| Compound | Symmetry | Case | Theory | Remark | Result | lab value |
|---|---|---|---|---|---|---|
| wurtzite zinc monoselenide | - | uniaxial [0001] strain of +0.5% | PET-OMAD-S (machine-learned potential) | - | energy difference ΔE with respect to the unstrained lattice 0.190 meV/atom; uniaxial stress (tension positive) 0.530 GPa | - |
| TiOCl | - | sheet, -1.2% biaxial strain in its plane | DFT-PBE | - | electron work function 5.13 eV | - |
| KNaMgF4 | No. 107 | biaxial ε∥ = -3.6%, (001) plane | DFT-PBEsol | doubtful | longest K–X distance (X = first-shell neighbor) 2.745 angstrom | - |
| carborundum (SiC) | No. 166 | - | DFT (LDA) | without LO-TO splitting | highest Γ-point phonon frequency 923 cm^-1 | SiC (3C (zinc blende), F-43m): highest zone-centre phonon = 797.5 cm⁻¹ (292 K, FTIR reflectance) |
| Ta2MoN3 | P-6 | - | vdW-DF2 | - | volume per atom 12.2 Å³ per atom | - |
| GaAl2BN4 | No. 25 | - | DFT-PBEsol | - | calculated bandgap energy 2.59 eV | - |
| chromium disilicide (CrSi2) | No. 225 | - | PET-OMat-S (machine-learned potential) | - | ΔEf 0.17 eV/atom | CrSi2 (P6222): formation enthalpy = -23.1 kcal/mol (298 K) |
| LaBiAl2O6 | No. 155 | biaxial ε∥ = +1%, (0001) plane | r2SCAN+D3(BJ)-ATM | - | energy difference ΔE with respect to the unstrained lattice 3.068 meV/atom; avg. in-plane stress (+ = tension) 4.500 GPa | - |